Computed values

- CdSSeZn [R3m, rhombohedral], ε_[0001] = -1.5%, uniaxial: DFT-HSE06 calculated lowest direct band-gap energy E<sub>dir</sub> 1.722 eV; vs experiment: Cd0.5Zn0.5S0.5Se0.5 (wurtzite, P63mc): band gap = 2.45 eV (film, 300 K, optical transmission)
- CsHO [Cmc2<sub>1</sub>, orthorhombic], in the FrHO lattice: DFT-r2SCAN average distance from each atom to its closest neighbor 1.672 Å, average of the 11 shortest interatomic distances from the Cs site 3.227 Å
- ZrNbSb [I4/mmm], +2% biaxial strain in the (100) plane: DFT-HSE06 DOS within ~0.2 eV of E<sub>F</sub> 0.500 states/eV per atom, ΔE vs. the undeformed cell 5.879 meV atom⁻¹, mean in-plane normal stress in the tension-positive convention 2.553 GPa
- GaIr<sub>2</sub>Sc [Fm-3m, cubic], +2% (110) biaxial strain, out-of-plane dimension fixed: DFT-HSE06 (remark: without LO-TO splitting) maximum zone-center phonon frequency (no LO-TO splitting) 287 cm-1
- La<sub>5</sub>O<sub>12</sub>Sc<sub>2</sub>Y [P1, triclinic]: DFT-HSE06 cell volume per atom 16.0 Å^3/atom
- FrPtF6 [R-3m], +1% biaxial strain in the (0001) plane: DFT-PBEsol DOS within ~0.2 eV of E<sub>F</sub> 1.685 states/eV per atom, ΔE vs. the undeformed cell 0.324 meV atom⁻¹, mean in-plane normal stress in the tension-positive convention 0.129 GPa
- CrRbSe<sub>2</sub> [R3m, rhombohedral]: DFT-HSE06 net magnetic moment μ 0.75 μ_B/atom
- Hf3Al2B4 [R32], -0.8% uniaxial strain along [1-100]: DFT-r2SCAN mean ε<sub>trans</sub> 0.219 %
- δ′-NTi<sub>2</sub>, -1% (001) biaxial strain: DFT-HSE06 frequency of the lowest Γ-point optical mode (negative values denote imaginary frequencies) 227.3 cm-1
- O<sub>8</sub>Pb<sub>2</sub>Ti<sub>3</sub> [C2/m, monoclinic], +0.5% (010) biaxial strain: DFT-r2SCAN longest Pb–X distance (X = first-shell neighbor) 2.349 Å, out-of-plane strain normal to (010) -0.270 %
- As<sub>2</sub>F<sub>2</sub>O<sub>6</sub>Ti [P-3m1, trigonal], in the HfAs<sub>2</sub>O<sub>6</sub>F<sub>2</sub> lattice: r²SCAN+D3(BJ) frequency of the lowest Γ-point optical mode (negative values denote imaginary frequencies) 40.68 cm-1
- Ga<sub>7</sub>MgSr<sub>2</sub> [C222, orthorhombic]: r²SCAN+D3(BJ) (remark: doubtful: it includes the strain energy of another functional's geometry) enthalpy of mixing ΔH<sub>mix</sub> from the I4/mmm end members SrGa<sub>4</sub> and SrMg<sub>4</sub> -54.21 meV atom⁻¹